Within MACE-MPA-0 (machine-learned potential), Al₆PAs₅ (C2) is found to have an isotropic shear modulus μ (Hill approximation) of 36.94 GPa, a VRH Young's modulus of 97.10 GPa, a ν_VRH of 0.314, an empirical Vickers hardness estimate of 5.579 GPa, a longitudinal sound velocity v_l (polycrystalline) of 6.306 km s⁻¹ and a polycrystalline transverse sound velocity of 3.283 km s⁻¹.
Within r2SCAN+rVV10, the P_{S} defect (site 2 of 3) in Cr₅S₈ (C2/m) (1 in every 16 substituted) (remark: not the ground state) is found to have an electronic density of states near the Fermi level (within about 0.4 eV) of 0.251 states/eV per atom, a spin polarization P close to the Fermi level of 88.06 %, a total spin magnetic moment of the cell of 27 Bohr magnetons and a largest on-site spin moment of 2.953 Bohr magnetons.
VMoSi (P6̄2m) was studied in BEEF-vdW, where its electronic density of states near the Fermi level (within about 0.2 eV) equals 0.515 states/eV per atom.
Within r²SCAN, the (010) surface of Ir2Sn3 (C2/c) (6.0 Å film) is found to have a surface formation energy of 1.05 J m⁻².
Within PET-OMat-S (machine-learned potential), MnNiZn₄Cd₂ (P4/mmm) is found to have a volume per atom of 15.4 Å^3/atom.
The (110) surface plane of MgCu₂In (Fm3̄m) (4.4-Å-thick slab) was studied in HSE06 (remark: doubtful), where its electronic density of states near the Fermi level (within about 0.2 eV) equals 0.237 states/eV per atom.
Within LDA, the (112̄0) surface plane of InBiTe₂ (R3m) (8.8-Å-thick slab) (remark: doubtful: it includes the strain energy of another functional's geometry) is found to have a surface formation energy of 0.42 J m⁻².
The (001) surface of Ca2BiF (P21/c) (10.3 Å film) was studied in PET-MAD-S 1.6+D3(BJ) (machine-learned potential), where its surface formation energy equals 0.47 J m⁻².
The As_{Si} defect in CeMo₂CSi₂ (P4/mmm) (1 in every 8 substituted) was studied in r²SCAN, where its substitution energy equals 0.02 eV.
Within r²SCAN, the (110) surface plane of Ti₃TaRu₄ (P4/mmm) (4.3-Å-thick slab) is found to have an average nearest-neighbor distance of 2.514 angstrom, a vertical distance between the film's topmost and bottommost nuclei of 2.165 angstrom and a minimum nearest-neighbour distance of 2.488 angstrom.
As measured, Fe3Al (Fm-3m) has an ordered moment of 2.2 μB (for Fe, Fe site with eight Fe neighbours). triiron aluminide (Fm3̄m) was studied in HSE06, where its electronic density of states near the Fermi level (within about 0.4 eV) equals 0.526 states/eV per atom, its spin polarization P close to the Fermi level equals -55.91 % and its largest on-site spin moment equals 2.953 Bohr magnetons.
In experiments on bulk Ba2Cu2Cd2S5 (C2/m), the band gap is 2.21 eV (UV-vis diffuse reflectance). Within HISS+SOC, the (100) surface plane of Ba₂Cu₂Cd₂S₅ (C2/m) (6.6-Å-thick slab) is found to have a calculated E_g of 2.47 eV.